Computed values

- La2Y2Lu2O9 (space group P3m1, trigonal), neutral interstitial copper (Cu_i), 45-atom cell, from the pure elements: GGA-PBEsol (remark: doubtful: it includes the strain energy of another functional's geometry) formation enthalpy 3.80 eV
- (110)-oriented strontium hexaboride surface (space group Pm-3m, cubic), 14.8 Å film: r2SCAN meta-GGA nearest-neighbor distance averaged over all atoms 1.881 angstrom, height difference between the highest and lowest nuclei in the film 13.55 angstrom, shortest nearest-neighbor distance 1.610 angstrom
- 6R-PbI2 (space group R-3m), sheet, 1 layer: HSE06 hybrid DFT calculated energy band gap 3.34 eV [measured: PbI2 (P63mc): optical gap = 2.58 eV (nanostructure, 3 layers, 3 nm, 4 K, exciton photoluminescence peak wavelength)]
- In2SeS (space group P63mc, hexagonal): HSE06@PBE calculated energy band gap 1.25 eV
- Mo3WSi8 (space group Immm), (010) surface, 7.8 Å film: GGA-PBEsol specific surface energy 2.64 J/m2
- MgSb2O6 (space group P42/mnm): SevenNet-l3i5 (machine-learned potential) enthalpy of formation -1.76 eV atom⁻¹ [measured: formation enthalpy = -1733 kJ/mol (at 298 K, from the Gibbs energy and entropy)]
- CdMnBrCl3, two-dimensional structure: WC total magnetic moment per atom 0.83 μB per atom
- TaWSSe3 (space group P3m1, trigonal), neutral selenium vacancy defect (VSe) (site 1 of 3), 24-atom cell, from the pure elements: PET-OMat-S (machine-learned potential) (remark: doubtful: it includes the strain energy of another functional's geometry) formation enthalpy 2.34 eV
- Ti2Mo3 (space group C2/m, monoclinic): DFT-LDA (remark: doubtful: it includes the strain energy of another functional's geometry) enthalpy of formation -0.10 eV atom⁻¹
- silver, (001) thin film, about 10 Å thick, with Ir for the outermost Ag: RPBE calculated energy band gap 0.00 eV
- TaVC (space group P3m1): GGA-PBEsol volume per atom 12.2 Å³ per atom
- (10-10)-oriented titanium monoxide surface (space group P-62m, hexagonal), 7.1 Å film: r2SCAN meta-GGA (remark: doubtful: it includes the strain energy of another functional's geometry) specific surface energy 2.23 J/m2
- (010)-oriented InGaAlAs3 surface (space group Imm2, orthorhombic), 6.2 Å film: MACE-MPA-0 (machine-learned potential) specific surface energy 0.55 J/m2
- boron antimonide, germanium on the boron site (GeB) in a sheet, 1 in 16: PW91 (remark: doubtful) electron affinity (EA) 4.49 eV
- YGa2 (space group P6/mmm, hexagonal), neutral gallium self-interstitial (Ga_i), 24-atom cell: GGA-PBEsol maximum host-atom displacement 1.231 angstrom
- PtPd2 (space group P-3m1), neutral Pt vacancy, 24-atom cell, Pd-rich: PBE+D3(BJ)-ATM formation enthalpy 1.30 eV
- Eu3Zn6AsP5 (space group P31m): MACE-MPA-0 (machine-learned potential) volume per atom 20.2 Å³ per atom
- CdHg2Te3 (space group Imm2, orthorhombic): SevenNet-0 (machine-learned potential) volume per atom 36.8 Å³ per atom
- (11-20)-oriented NiAs-type chromium monotelluride surface (space group P63/mmc, hexagonal), 4.0 Å film: GGA-PBE (remark: doubtful) density of electronic states g(E) within roughly 0.4 eV on either side of the Fermi level 0.680 states/eV per atom, spin polarization ratio near the Fermi energy 90.22 %
- magnesium orthostannate (space group Pbam, orthorhombic): SevenNet-l3i5 (machine-learned potential) enthalpy of formation -2.22 eV atom⁻¹
- ruthenium (space group Fm-3m, cubic): DFT-LDA density of electronic states g(E) within roughly 0.4 eV on either side of the Fermi level 1.026 states/eV per atom
- Zn2SSe (space group P3m1), under +3% of biaxial strain in the (0001) plane: B3LYP calculated maximum gap around the Fermi energy 2.955 eV, calculated HOMO-LUMO gap 2.955 eV
- BiSbTe3 (space group P2/m): PET-OMat-S+D3(BJ) (machine-learned potential) bulk elastic modulus 36 GPa
- (010)-oriented TiTaSi4 surface (space group P21/m, monoclinic), 7.2 Å film: DFT-LDA vacuum work function 4.40 eV
- WGeSi (space group I4mm): r2SCAN+SOC density of electronic states g(E) within roughly 0.4 eV on either side of the Fermi level 0.155 states/eV per atom
- CuOsO3 (space group R-3c, rhombohedral): r2SCAN meta-GGA (remark: doubtful: it includes the strain energy of another functional's geometry) enthalpy of formation -0.84 eV atom⁻¹
- HgMg2SeTe2 (space group Imm2), (100) surface, 4.5 Å film: PBEsol+D3 (remark: doubtful: it includes the strain energy of another functional's geometry) specific surface energy 0.44 J/m2
- Sn2SSe3 (space group Pc, monoclinic), two-dimensional structure, 2 layers: rev-vdW-DF2 directional harmonic mean hole mass ⟨1/mh*⟩⁻¹ 0.381 m0
- WMo3Se8 (space group P-6m2), Sn substituting for Mo (site 1 of 2), 1 in 9: rev-vdW-DF2 (remark: doubtful) net spin magnetisation per cell 0.151 Bohr magnetons, largest atomic spin magnetic moment 0.050 Bohr magnetons
- Hg2AsI (space group R3m), (11-20) surface, 6.7 Å film: DFT-LDA nearest-neighbor distance averaged over all atoms 2.564 angstrom, height difference between the highest and lowest nuclei in the film 5.004 angstrom, shortest nearest-neighbor distance 2.473 angstrom
- α-GeSe (space group Pnma), sheet, 1 layer: HSE06@PBE ionization energy 4.66 eV [measured: GeSe (orthorhombic layered, Pnma): ionisation energy = 5.48 eV (XPS)]
- AgCoAl (space group I4mm): GGA-PBEsol density of electronic states g(E) within roughly 0.2 eV on either side of the Fermi level 0.482 states/eV per atom, mean magnitude of the group velocity on the Fermi surface 4.248 10⁵ m/s